First-principles data

Crystal; Symmetry; Theory; Volume [Å³ per atom]; measured
Ag2HgGeTe3S; Cm; r2SCAN+rVV10; 29; -
Pt5Si3; Imm2; DFT (r2SCAN); 17; -
Mg3P8; C2; DFT (r2SCAN); 21; -
LiInSi; P63mc; r2SCAN+rVV10; 20; -
Zr7Ti2O9; P-62m; r2SCAN+U; 12; -
ordered Mg0.75Hg0.25S; P-43m; hybrid DFT (HSE06); 23; -
Na2Gd3VW4O20; I-4; DFT (r2SCAN); 13; -
LiAgSe; R-3m; r2SCAN+D4; 20; -
AlSi8S; P-3m1; rev-vdW-DF2; 21; -
Na2NiO2; Cmc21; r2SCAN+U; 12; volume 11.84 Å³/atom (diffraction)
MgZrSb; Pnma; DFT (r2SCAN); 24; -
LuBiCl6; C2; DFT (r2SCAN); 32; -
chalcopyrite copper aluminium disulphide; -; SCAN; 18; volume 18.57 Å³/atom (diffraction)
Cu3AsSe3S; Cm; DFT (r2SCAN); 21; -
Rb2MgI4; P21/m; DFT (r2SCAN); 47; -
Mg2Hf3TiCo2Ni4Sb6; P3m1; DFT (r2SCAN); 18; -
ScZn2; P63/mmc; DFT-PBEsol; 16; -
Mg2CoB6; Pmma; DFT-PBEsol; 9; -
ordered Ge0.125Si0.875C; P-4m2; hybrid DFT (HSE06); 10; -
NaLuMg6S8; P-3m1; hybrid DFT (HSE06); 23; -
CaMg2Se3; P-3m1; r2SCAN+rVV10; 22; -
1T-palladium disulfide; P-3m1; DFT (r2SCAN); 20; PdS2 (Pbca): volume 18.99 Å³/atom (diffraction)
RhGa3; P42/mnm; DFT (r2SCAN); 17; RhGa3 (Cmc21): volume 15.56 Å³/atom (diffraction)
BaIr2B2; I4/mmm; DFT (r2SCAN); 18; -
KNbS2; P63/mmc; DFT (r2SCAN); 20; volume 19.65 Å³/atom (diffraction)
LiCuO; I4/mmm; DFT (r2SCAN); 11; volume 11.50 Å³/atom (diffraction)
LiCo4AlO8; F-43m; r2SCAN+U; 9; -
IrBe2Al; Fm-3m; DFT-PBEsol; 11; -
hafnium monophosphide; P-6m2; DFT-PBEsol; 18; -
SbSiTe3; R-3; r2SCAN+rVV10; 32; -
SiPS; Pnna; DFT (r2SCAN); 22; -
LaY2C4; C2/m; vdW-DF3-opt2; 18; -